Calculated properties

When SrSn3O4 in P-62c is calculated with r²SCAN, the formation energy from the elements is -1.8 eV atom⁻¹.
When CsRbCd2Cl6 in Pmn2_1 is calculated with r2SCAN+rVV10, the formation energy from the elements is -1.8 eV atom⁻¹.
We ran r2SCAN+rVV10 on Sr2BeSb2 in Pnma and found that its formation energy from the elements is -0.9 eV atom⁻¹.
When LiRh3Cu4In8 in Pm-3m is calculated with r²SCAN, the formation energy from the elements is -0.2 eV atom⁻¹.
We ran r²SCAN on Ba2Pd3Ge in R-3m and found that its formation energy from the elements is -0.6 eV atom⁻¹.
We ran r²SCAN on TbCu4Cd in F-43m and found that its formation energy from the elements is -0.3 eV atom⁻¹.
We ran r²SCAN on Hf8Cu5Pb2 in P4_2/mnm and found that its formation energy from the elements is 0.1 eV atom⁻¹.
When skutterudite PrOs4As12 is calculated with r²SCAN, the formation energy from the elements is -0.4 eV atom⁻¹.
In the lab, B2O3 (phase not stated) shows a formation enthalpy of -1272.8 kJ/mol, or -2.6383 eV/atom (298 K). When B2O3 in Cmcm is calculated with r²SCAN, the formation energy from the elements is -2.5 eV atom⁻¹.
When Cs2ZnTe2 in Ibam is calculated with r2SCAN+rVV10, the formation energy from the elements is -1.1 eV atom⁻¹.
When CsAsSe2 in P21/c is calculated with r²SCAN, the formation energy from the elements is -0.8 eV atom⁻¹.
We ran r2SCAN+rVV10 on Sn4Se3S in Pm and found that its formation energy from the elements is -0.5 eV atom⁻¹.
We ran r2SCAN+rVV10 on TlReTcO8 in P-1 and found that its formation energy from the elements is -1.4 eV atom⁻¹.
We ran r2SCAN+rVV10 on Sc5Te8 in C2/m and found that its formation energy from the elements is -1.4 eV atom⁻¹.
We ran r²SCAN on Hf5TaC6 in C2/m and found that its formation energy from the elements is -1.0 eV atom⁻¹.
We ran r²SCAN on orthorhombic perovskite YScO3 and found that its formation energy from the elements is -3.9 eV atom⁻¹.
We ran r2SCAN+rVV10 on CrB6O12 in R-3 and found that its formation energy from the elements is -2.2 eV atom⁻¹.
When CuMn2AlO6 in C2/m is calculated with r2SCAN+U, the formation energy from the elements is -2.0 eV atom⁻¹.
When Mo7Si16AsO48 in P1 is calculated with HSE, the formation energy from the elements is -2.4 eV atom⁻¹.
We ran HSEsol on Ge5TeSe4 in C2/m and found that its formation energy from the elements is -0.1 eV atom⁻¹.
When SrScZr2N4 in R-3m is calculated with r²SCAN, the formation energy from the elements is -1.8 eV atom⁻¹.
We ran r2SCAN+rVV10 on In15GaN16 in I-43m and found that its formation energy from the elements is -0.2 eV atom⁻¹.
When Cu3Re2O9 in P-1 is calculated with r²SCAN, the formation energy from the elements is -1.3 eV atom⁻¹.
When Cu3AuTiTe4 in P-43m is calculated with r2SCANh, the formation energy from the elements is -0.3 eV atom⁻¹.
When CsCdCl3 (P63/mmc) is measured, the formation enthalpy is -873 kJ/mol, or -1.81 eV/atom (6-layer polytype, powder, 298.1 K, solution calorimetry). When hexagonal CsCdCl3 in P63/mmc is calculated with r2SCAN+rVV10, the formation energy from the elements is -1.9 eV atom⁻¹.
We ran r²SCAN on VRhGa2 in Pmmn and found that its formation energy from the elements is -0.5 eV atom⁻¹.
When IrIn in Cmcm is calculated with r²SCAN, the formation energy from the elements is 0.0 eV atom⁻¹.
When CsGa4O(OH)3F8 in Pm is calculated with r²SCAN, the formation energy from the elements is -2.4 eV atom⁻¹.
When Sc9Bi5O5 in C2/m is calculated with r2SCAN+rVV10, the formation energy from the elements is -2.1 eV atom⁻¹.
We ran r²SCAN on W4Pd2C3 in P6_3/mmc and found that its formation energy from the elements is -0.1 eV atom⁻¹.
When SnSi2N4 in Fd-3m is calculated with r²SCAN, the formation energy from the elements is -0.6 eV atom⁻¹.
When LiHoTe2 in R-3m is calculated with r²SCAN, the formation energy from the elements is -1.5 eV atom⁻¹.